Computed values

1. YAlSe3 (P3m1): HSE06+D3(BJ) computed band gap 1.82 eV
2. Nb2Ru3Co (R-3m), keeping the Nb2Fe3Co lattice: WC computed band gap 0.00 eV
3. CrFeCoGaC (Pmmm): DFT-LDA computed band gap 0.00 eV
4. Mo3S4SeTe (Cm): HISS computed band gap 1.44 eV
5. Mg2LaCu2 (I4/mmm), keeping the Mg2LaPt2 lattice: vdW-DF-cx computed band gap 0.00 eV
6. TaW2Nb (C2/m): HSE06 hybrid DFT computed band gap 0.00 eV
7. SiGeO4 (Cm): r2SCAN+D3(BJ)-ATM computed band gap 5.44 eV
8. SrCa2SSe2 (Immm), (001)-plane biaxial strain: -1.2%: GW (G₀W₀@r2SCAN) computed band gap 3.69 eV
9. Ga3Al3Sb4As2 (P3m1): GGA-PBEsol computed band gap 0.27 eV
10. Cs4TlI4Cl (I4): HSE06 hybrid DFT computed band gap 4.65 eV
11. CaRuCu2 (R3m): HSE06 hybrid DFT computed band gap 0.00 eV
12. Mg2Hg4TeSSe4 (C2/m): DFT-LDA (remark: doubtful: the cell isn't fully relaxed) computed band gap 0.00 eV
13. Ag2Pd2Al3 (Imm2): MGGAC computed band gap 0.00 eV
14. silver indium ditelluride (I-42m), (110)-plane biaxial strain: -1%: r2SCAN meta-GGA computed band gap 1.33 eV [lab value: unstrained AgInTe2 (chalcopyrite, I-42d): band gap 0.96 eV]
15. AuCuHgGeS4 (I-4), keeping the AuCuHgSiS4 lattice: HISS+SOC computed band gap 1.29 eV
16. Mg2Sc6N (Fm-3m): r2SCAN+rVV10 computed band gap 0.00 eV
17. Ba4AsSe2I (P2/m): DFT-LDA computed band gap 0.25 eV
18. BaSbAs (Amm2), 3 GPa: DFT-LDA (remark: doubtful) computed band gap 0.00 eV
19. Nb2S (P4/nmm), +3% [110] uniaxial strain: rev-vdW-DF2 computed band gap 0.00 eV
20. LiBGeO4 (I-4): HSE06 hybrid DFT computed band gap 6.85 eV
21. Ti2Te5S (Pm): HSE06+D3(BJ) computed band gap 0.00 eV
22. ReMoS3Te (P3m1): HSE06+D3(BJ) computed band gap 0.00 eV
23. Cd6S5Te (Cm): vdW-DF2 (remark: doubtful: the gap is so narrow that the bands may be crossed or inverted) computed band gap 0.07 eV
24. AuAlS2 (R-3m): SCAN computed band gap 1.97 eV
25. CaPS2Br (C2/m): DD-RSH-CAM computed band gap 1.48 eV
26. rhombohedral potassium metaniobate (R3m): RS-DDH computed band gap 3.92 eV
27. germanium(II) selenide (R-3m): vdW-DF3-opt2 computed band gap 0.00 eV [lab value: GeSe (Pnma): band gap 1.0 eV (single crystal, optical absorption)]
28. MgZnSeS (Cc): GGA-PBEsol computed band gap 2.21 eV
29. InAlBP3 (Cm): DD-PBE0 computed band gap 1.06 eV
30. Pd3TeSe5 (P3m1), keeping the Pt3TeSe5 lattice: r2SCAN+D3(BJ) computed band gap 0.00 eV
31. HfNi2Si3 (P-4m2): r2SCAN meta-GGA computed band gap 0.00 eV
32. germanium(IV) selenide (R-3m): HSE06 hybrid DFT computed band gap 0.00 eV [lab value: GeSe2 (amorphous): optical gap 2.1 eV (298 K)]